Pb3Se2Te (space group P21/m), (010) surface, 6.6 Å film; PBE; electron affinity 3.87 eV
TiVGe2Si2 (space group F222, #22); r²SCAN; average DOS within approximately ±0.4 eV of the Fermi level 0.357 states/eV per atom
Fe-Co-Ni compound Fe2CoNi (space group P4/mmm, #123), (110) surface plane, 5.1 Å slab; MACE-MPA-0 (machine-learned potential); surface energy per unit area 2.32 J m-2
strontium zirconium titanium oxide Sr2ZrTiO6 (space group Amm2, #38); PBEsol; atomic volume 13.1 A^3/atom
MnP-type molybdenum monoarsenide (space group Pnma, #62), (001) surface plane, 6.4 Å slab; PBEsol; work function 4.66 eV
PtNi3Ge2Si2 (space group P4mm, #99), substitutional Al on the Si site (10-fold site), 12.5% Al doping, -1% biaxial strain in the (001) plane; PBE; lattice parameter a 3.276 Å; c-axis lattice parameter 9.901 Å; average distance from the impurity site to the 10 nearest atoms 2.631 Å; relative variation of the volume per atom 0.321 %
NaBiSSe (space group R3m, #160), (11-20) surface plane, 4.1 Å slab; PBEsol; avg. NN distance rNN 2.603 Å; distance between the top and bottom atomic planes of the slab 2.040 Å; minimum atomic pair distance r_min 2.519 Å
Ca2N, (11-20) film, about 9 Å thick; PBE; work function 2.35 eV
scandium gold silicide ScAuSi (space group P-62m, #189); vdW-DF2; atomic volume 19.1 A^3/atom [experiment: ScAuSi (P-6m2): volume = 17.42 Å³/atom (diffraction)]
In-Cu-Ir-Sn compound In2CuIrSn2 (space group R-3m, #166); MACE-MPA-0 (machine-learned potential); elastic tensor component C44 20.16 GPa
magnesium cadmium zinc oxide MgCdZn2O4 (space group P3m1, #156), (11-20) surface plane, 5.0 Å slab; PBEsol; VBM depth below vacuum 5.86 eV
scandium aluminate (space group R3c, #161), (11-20) surface plane, 7.6 Å slab; RPBE; electron affinity 2.57 eV
InGaAsSb (space group R3m); LDA; average DOS within approximately ±0.4 eV of the Fermi level 0.128 states/eV per atom
Li4Cd2SiGeO8 (space group C2, #5); PBE+D3; ΔE_mix vs. C2221 Li2CdGeO4 and C2221 Li2CdSiO4 1.047 meV/atom
hafnium tin selenide Hf3SnSe8 (space group P-3m1, #164); r2SCAN+D3(BJ); average DOS within approximately ±0.4 eV of the Fermi level 0.117 states/eV per atom
tantalum niobium nitride TaNb3N4 (space group Pmm2, #25); HSE06 (remark: doubtful: the step to a band edge, which was taken from another method's bands, may not hold here); calculated energy of the lowest unoccupied state relative to the highest occupied state 0.000 eV
Zr2InC MAX phase (space group P63/mmc), neutral N interstitial, 32-atom cell, from the pure elements; r²SCAN (remark: doubtful: it includes the strain energy of another functional's geometry); formation energy -0.27 eV
Lu-Re-Ni-Al compound LuReNiAl (space group F-43m, #216); PBEsol; average DOS within approximately ±0.2 eV of the Fermi level 0.803 states/eV per atom; avg. Fermi velocity vF 3.963 10⁵ m/s; modulus of rigidity (Hill average) 46.90 GPa; Hill-averaged Young's modulus 127.7 GPa; elastic tensor component C11 199.9 GPa; elastic tensor component C12 130.2 GPa
tin lead selenide Sn3PbSe4 (space group Pm-3m, #221), neutral antisite Se on the Pb sublattice, 32 atoms per supercell; PBEsol; average outward breathing displacement of the defect's nearest neighbours -0.073 Å; largest host-atom relaxation distance 0.073 Å
dicobalt boride (space group I4/mcm, #140), (101) surface plane, 6.5 Å slab; PBE; net magnetization 0.78 Bohr magnetons per atom
titania (space group Pnma, #62); PBE (remark: doubtful: it includes the strain energy of another functional's geometry); ΔHf -3.03 eV per atom [experiment: TiO2 (phase not stated): formation enthalpy = -909 kJ/mol (298 K)]
Au-Ag-Pd compound Au2AgPd (space group P-6m2, #187), (11-20) surface plane, 5.8 Å slab; r²SCAN (remark: doubtful: it includes the strain energy of another functional's geometry); surface energy per unit area 1.19 J m-2
manganese iron cobalt silicide MnFeCo6Si8 (space group R3, #146); revPBE (remark: doubtful: it includes the strain energy of another functional's geometry); ΔHf -0.48 eV per atom
GeSiO4 (space group P21, #4), (100) surface plane, 8.8 Å slab; PBE; VBM depth below vacuum 8.37 eV
potassium molybdenum silver carbide KMo2AgC2 (space group P-6m2, #187), neutral C-site vacancy, 24-atom supercell, elemental reference states; revPBE (remark: doubtful: it includes the strain energy of another functional's geometry); formation energy 0.82 eV
GaAlPSb (space group P3m1, #156), neutral antisite Sb on the P sublattice, 36-atom supercell, elemental reference states; PBEsol; formation energy 0.40 eV
scandium yttrium aluminum nitride Sc3YAl2N6 (space group C2, #5); PET-OMat-S+D3(BJ) (machine-learned potential); modulus of rigidity (Hill average) 117.2 GPa; Hill-averaged Young's modulus 286.6 GPa; ω_max(Γ) of the simulation cell 674.7 1/cm; ΔE_mix vs. C2 ScYN2 and C2 ScAlN2 69.12 meV/atom
Co2GeSi (space group C2/m), (100) surface, 11.6 Å film; PBEsol (remark: doubtful: it includes the strain energy of another functional's geometry); surface energy per unit area 2.03 J m-2
Tl6SiGeF14 (space group Cmmm); RPBE; me* 0.49 m0
Fe2Co (space group Fmmm), (100) surface, 5.6 Å film; PBEsol; net magnetization 2.38 Bohr magnetons per atom
boron nitride, two-dimensional structure; HSE06@PBE; VBM depth below vacuum 6.64 eV
CuAu-ordered Ga2SbAs, neutral Sb-site vacancy, 32 atoms per supercell; PBE; average outward breathing displacement of the defect's nearest neighbours -0.496 Å; largest host-atom relaxation distance 0.688 Å